Task: estimate the HSE06 hybrid DFT result for cubic Zn5Sc (space group F-43m).
Answer: average volume per atom 16 Å³/atom

Q: What does r2SCAN meta-GGA give for VNi2Ga (space group P4/mmm)?
A: The calculated band gap Eg is 0.0 eV.

When CaN6 (Fddd) is measured, the formation enthalpy is 3.5 kcal/mol (298 K).
Q: What does vdW-DF give for monoclinic CaN6 (space group P21/m)?
A: The E_form is -0.2 eV/atom.

Task: estimate the vdW-DF-cx result for cubic Ru4NbSc (space group F-43m) (on the lattice of ScNbCo4).
Answer: mean density of states in a window of roughly ±0.2 eV centred on EF 0.925 states/eV per atom

Q: What does HSE06 hybrid DFT give for CsBrF2 (space group P63/mmc)?
A: The calculated Eg^dir is 4.912 eV.

Experimentally, unstrained Ni0.75Pd0.25 (alloy, Fm-3m) has a saturation moment per atom of 0.59 μB.
Task: estimate the vdW-DF-C09 result for Ni3Pd (space group I4/mmm) (on the lattice of Pt3Pd).
Answer: magnetic moment 0.6 μB per atom

Q: What does r2SCAN meta-GGA give for φ-In2Ag (-4.5% biaxial strain in the (110) plane) (remark: without LO-TO splitting)?
A: The highest Γ-point phonon frequency is 202 cm-1.

Task: estimate the HSE12s result for tetragonal Ca2SrSi (space group P4/mmm).
Answer: K0 23 GPa

Q: What does r2SCAN meta-GGA give for MgCd3SeTe3 (space group Pm)?
A: The crystallographic density Dx is 5.159 g/cc, the average nearest-neighbor distance is 2.730 Å, the unit-cell parameter a is 7.853 Å, the b-axis length is 4.550 Å, the c-axis length is 7.856 Å and the conventional unit cell angle β is 109.3 deg.

Task: estimate the r2SCAN meta-GGA result for RbK3N4F2 (space group Cm).
Answer: mean density of states in a window of roughly ±0.2 eV centred on EF 0.470 states/eV per atom

Q: What does r²SCAN-L give for MgPt2In (space group I4/mmm)?
A: The average volume per atom is 17 Å³/atom.

Task: estimate the HSE06 hybrid DFT result for orthorhombic HgSiTe (space group Pmn21).
Answer: average volume per atom 30 Å³/atom